FeZn2 [Cmcm], (001) face, 10.5 Å thick film
functional: HSE06 hybrid DFT
net spin moment: 0.98 μ_B/atom

MnCo4Ni4, (100) film, about 11 Å thick (on the ordered crystal's own axes), with Pt for the outermost Ni
functional: vdW-DF2
net spin moment: 1.24 μ_B/atom

CsFeI3 [C2/m]
functional: optB86b-vdW+U
net spin moment: 0.80 μ_B/atom

Mn2AgAl3 [P4/mmm], (101) face, 10.7 Å thick film
functional: HSE06 hybrid DFT
net spin moment: 1.20 μ_B/atom

CoCrAs2 [Pmn2_1], (100) face, 6.9 Å thick film
functional: r²SCAN+rVV10
net spin moment: 0.93 μ_B/atom

FeIr2 [C2/m], (100) face, 9.3 Å thick film
functional: HSE12s
remark: not the ground state
net spin moment: 1.54 μ_B/atom

Fe2AlB2 MAB phase
functional: r2SCAN meta-GGA
net spin moment: 0.60 μ_B/atom
measured: saturation moment per atom 0.48 μB (2 K, saturation magnetisation)

Ir6NiGa5, (001)-oriented film, ≈13-Å-thick layer, film plane {110} in the underlying cubic frame, outermost Ga exchanged for Cd
functional: r2SCAN meta-GGA
net spin moment: 0.16 μ_B/atom

MnFe2PdNi2 [P4mm], (110) face, 7.4 Å thick film
functional: DFT (PBEsol)
net spin moment: 1.86 μ_B/atom

PtPd3Ni4 [I4/mmm], (100) face, 5.7 Å thick film
functional: r²SCAN+rVV10
net spin moment: 0.72 μ_B/atom

Co8Al [I4/mmm], (110) surface, 10.5 Å film
functional: r2SCAN meta-GGA
net spin moment: 1.56 μ_B/atom

UPdIn [P-62m]
functional: OFR2
net spin moment: 0.80 μ_B/atom
measured: saturation moment per atom 0.1 μB (ZrNiAl type, single crystal, square-up +-++- structure below 8.5 K, neutron diffraction)

GdRhSi [Pnma], (110) face, 3.7 Å thick film
functional: r2SCAN meta-GGA
net spin moment: 2.42 μ_B/atom

Co4Pt3Ni [Immm], (010) face, 9.3 Å thick film
functional: HISS
remark: doubtful: the cells may be in different spin or electronic states, so their differences needn't come from the stated change
net spin moment: 1.27 μ_B/atom

ZrFe3B2 [P6/mmm]
functional: WC
net spin moment: 0.40 μ_B/atom

ordered Rb2.5K0.5MoSe4 [P-42m]
functional: r2SCAN meta-GGA
net spin moment: 0.12 μ_B/atom

HfFeRhAl [F-43m], (110) surface, 10.8 Å film
functional: DFT-LDA
net spin moment: 0.14 μ_B/atom

Mn3Ga2Al2, (100)-oriented film, slab thickness of about 8 Å, indexed in the ordered cell, Al atoms nearest the surface replaced with In
functional: DFT-LDA
net spin moment: 1.14 μ_B/atom

CoRhF6 [R-3]
functional: HSE06 hybrid DFT
net spin moment: 0.50 μ_B/atom

Fe3Ge [Fm-3m]
functional: DFT (PBEsol)
net spin moment: 1.28 μ_B/atom
measured: saturation moment per atom 1.323 μB (saturation magnetisation)

ZrVS2Se2 [P2/m], sheet, 1 layer
functional: DFT-LDA
net spin moment: 0.16 μ_B/atom

1T-VS2 [P-3m1]
functional: TM
net spin moment: 0.26 μ_B/atom

MnAsSe4 [C2/m]
functional: rVV10+SOC
net spin moment: 0.39 μ_B/atom

CrAl4 [I4/m], (101) surface, 12.1 Å film
functional: HISS
net spin moment: 0.61 μ_B/atom

FeCo4Ni2 [R3m], (11-20) face, 3.7 Å thick film
functional: DFT (PBEsol)
net spin moment: 1.63 μ_B/atom

CoNi5 [P2/m]
functional: PBEsol+SOC
net spin moment: 0.78 μ_B/atom

RbFeO6I [P312], (11-20) face, 5.0 Å thick film
functional: vdW-DF-cx
net spin moment: 0.44 μ_B/atom

PuSi [Pnma]
functional: GAM
net spin moment: 3.03 μ_B/atom
measured: saturation moment per atom 0.165 μB (saturation magnetisation)

Mn3Ga2Al [P2/m]
functional: BEEF-vdW
net spin moment: 1.26 μ_B/atom

Hf2IrCo2 [P4/mbm], (100) face, 9.9 Å thick film
functional: PBEsol+SOC
remark: doubtful: the run may have ended in a false, metastable or unconverged electronic or spin state
net spin moment: 0.00 μ_B/atom

LaMnRuP2 [I-4m2], (100) face, 10.0 Å thick film
functional: DFT (PBEsol)
net spin moment: 0.17 μ_B/atom

ScFeSi [P4/nmm], (100) surface, 7.8 Å film
functional: HSE12s
net spin moment: 0.91 μ_B/atom